Computed values

Q: What does r2SCAN+rVV10 give for LiY3SiSe6S (space group P6_3)?
A: The lowest optical vibration at Γ is 48 cm⁻¹, the highest vibration at Γ, with the longitudinal shift is 528 cm⁻¹ and the mean frequency of the polar vibrations is 124 cm⁻¹.

Q: What does r2SCAN+rVV10 give for thallium cadmium chloride (space group Pnma)?
A: The lowest optical vibration at Γ is 26 cm⁻¹, the highest vibration at Γ, with the longitudinal shift is 245 cm⁻¹ and the polar coupling factor 1/ε∞ − 1/ε0 is 0.175.

Task: estimate the r2SCAN+rVV10 result for SiOSe (space group Cmc2_1).
Answer: lowest optical vibration at Γ 94 cm⁻¹ and highest vibration at Γ, with the longitudinal shift 1161 cm⁻¹

Q: What does PBEsol give for MgGa2 (space group P-62m)?
A: The lowest optical vibration at Γ is 68 cm⁻¹ and the highest vibration at Γ, without the longitudinal shift is 214 cm⁻¹.

Task: estimate the r2SCAN+rVV10 result for Sr2AsI (space group R-3m).
Answer: lowest optical vibration at Γ 62 cm⁻¹ and highest vibration at Γ, with the longitudinal shift 203 cm⁻¹

Q: What does r2SCAN+rVV10 give for magnesium fluoride (space group I4/m)?
A: The lowest optical vibration at Γ is 117 cm⁻¹ and the highest vibration at Γ, with the longitudinal shift is 608 cm⁻¹.

Q: What does r2SCAN+rVV10 give for Hg3Te2Br2 (space group I2_13)?
A: The lowest optical vibration at Γ is 14 cm⁻¹, the highest vibration at Γ, with the longitudinal shift is 183 cm⁻¹ and the mean frequency of the polar vibrations is 31 cm⁻¹.

Task: estimate the r2SCAN+rVV10 result for AuPO4 (space group Ibam).
Answer: lowest optical vibration at Γ 89 cm⁻¹ and highest vibration at Γ, with the longitudinal shift 1118 cm⁻¹

Task: estimate the r2SCAN+rVV10 result for RbNa3(SO4)2 (space group P-3m1).
Answer: lowest optical vibration at Γ -137 cm⁻¹ and highest vibration at Γ, with the longitudinal shift 1233 cm⁻¹

Task: estimate the r2SCAN+rVV10 result for RbIBr2 (space group P21/m).
Answer: lowest optical vibration at Γ 9 cm⁻¹ and highest vibration at Γ, with the longitudinal shift 203 cm⁻¹

Task: estimate the r2SCAN+rVV10 result for Tl2ThSnTe4 (space group P2/c).
Answer: lowest optical vibration at Γ 29 cm⁻¹ and top vibration frequency 151 cm⁻¹

Task: estimate the r2SCAN result for LiVB4 (space group P6/mmm).
Answer: lowest optical vibration at Γ 269 cm⁻¹ and highest vibration at Γ, without the longitudinal shift 939 cm⁻¹

Task: estimate the r2SCAN+rVV10 result for Na2LiAlF6 (space group Fm-3m).
Answer: lowest optical vibration at Γ -119 cm⁻¹ and highest vibration at Γ, with the longitudinal shift 731 cm⁻¹

Task: estimate the r2SCAN+rVV10 result for NaRaF3 (space group Pm-3m).
Answer: lowest optical vibration at Γ 69 cm⁻¹, highest vibration at Γ, with the longitudinal shift 494 cm⁻¹ and mean frequency of the polar vibrations 71 cm⁻¹

Q: What does r2SCAN+rVV10 give for Li2Br3(ClO4) (space group P2)?
A: The lowest optical vibration at Γ is 26 cm⁻¹ and the highest vibration at Γ, with the longitudinal shift is 1193 cm⁻¹.

Task: estimate the r2SCAN+rVV10 result for BaMgH4 (space group Cmcm).
Answer: lowest optical vibration at Γ 76 cm⁻¹, highest vibration at Γ, with the longitudinal shift 1496 cm⁻¹ and mean frequency of the polar vibrations 125 cm⁻¹

Task: estimate the r2SCAN+rVV10 result for AsTeI (space group P3m1).
Answer: lowest optical vibration at Γ 70 cm⁻¹, highest vibration at Γ, with the longitudinal shift 220 cm⁻¹ and mean frequency of the polar vibrations 76 cm⁻¹

Q: What does r2SCAN+rVV10 give for Pb3I2Cl4 (space group P-3m1)?
A: The lowest optical vibration at Γ is 24 cm⁻¹, the highest vibration at Γ, with the longitudinal shift is 185 cm⁻¹ and the least principal static permittivity is 9.35.

Task: estimate the r2SCAN+rVV10 result for lithium metasilicate (space group Cmc2_1).
Answer: lowest optical vibration at Γ 210 cm⁻¹ and highest vibration at Γ, with the longitudinal shift 1151 cm⁻¹

Task: estimate the r2SCAN+rVV10 result for thallium fluoride (space group F-43m).
Answer: lowest optical vibration at Γ 165 cm⁻¹, highest vibration at Γ, with the longitudinal shift 252 cm⁻¹ and mean frequency of the polar vibrations 165 cm⁻¹

Q: What does r2SCAN+rVV10 give for stannite Cu2ZnSiTe4 (space group I-42m)?
A: The lowest optical vibration at Γ is 55 cm⁻¹ and the highest vibration at Γ, with the longitudinal shift is 358 cm⁻¹.

Task: estimate the r2SCAN+rVV10 result for RaHfS3 (space group P6_3/mmc).
Answer: lowest optical vibration at Γ 26 cm⁻¹, highest vibration at Γ, with the longitudinal shift 377 cm⁻¹ and mean frequency of the polar vibrations 62 cm⁻¹

Q: What does r2SCAN+rVV10 give for NaInAl2Te4 (space group I422)?
A: The lowest optical vibration at Γ is 30 cm⁻¹, the highest vibration at Γ, with the longitudinal shift is 341 cm⁻¹ and the mean frequency of the polar vibrations is 36 cm⁻¹.

Task: estimate the r2SCAN result for layered lithium cobalt oxide (space group R-3m).
Answer: lowest optical vibration at Γ 248 cm⁻¹ and highest vibration at Γ, without the longitudinal shift 609 cm⁻¹
In experiments on it, the highest zone-centre phonon is 595 cm⁻¹ (rhombohedral layered, Raman spectroscopy).

Q: What does r2SCAN+rVV10 give for potassium dichloroiodate (space group P4/mmm)?
A: The lowest optical vibration at Γ is 59 cm⁻¹ and the highest vibration at Γ, with the longitudinal shift is 280 cm⁻¹.

Task: estimate the r2SCAN+rVV10 result for KAuSe (space group Cmme).
Answer: lowest optical vibration at Γ 53 cm⁻¹ and highest vibration at Γ, with the longitudinal shift 261 cm⁻¹

Task: estimate the r2SCAN+rVV10 result for Rb2Te3 (space group Pnma).
Answer: lowest optical vibration at Γ 29 cm⁻¹ and highest vibration at Γ, with the longitudinal shift 159 cm⁻¹

Task: estimate the r2SCAN+rVV10 result for Cu4HfS4 (space group I-42m).
Answer: lowest optical vibration at Γ 63 cm⁻¹, highest vibration at Γ, with the longitudinal shift 426 cm⁻¹ and polar coupling factor 1/ε∞ − 1/ε0 0.0187

Q: What does r2SCAN+rVV10 give for BaHPO3 (space group R3m)?
A: The lowest optical vibration at Γ is -30 cm⁻¹ and the highest vibration at Γ, with the longitudinal shift is 2651 cm⁻¹.

Q: What does r2SCAN+rVV10 give for LaBiO2Te (space group Cmcm)?
A: The lowest optical vibration at Γ is 65 cm⁻¹, the highest vibration at Γ, with the longitudinal shift is 504 cm⁻¹ and the mean frequency of the polar vibrations is 90 cm⁻¹.

Q: What does r2SCAN+rVV10 give for Cd2At2IO9(IO3) (space group P21)?
A: The lowest optical vibration at Γ is 40 cm⁻¹, the highest vibration at Γ, with the longitudinal shift is 787 cm⁻¹ and the least principal static permittivity is 13.83.

Task: estimate the r2SCAN+rVV10 result for NaLiY2F8 (space group Cmcm).
Answer: lowest optical vibration at Γ -43 cm⁻¹ and highest vibration at Γ, with the longitudinal shift 596 cm⁻¹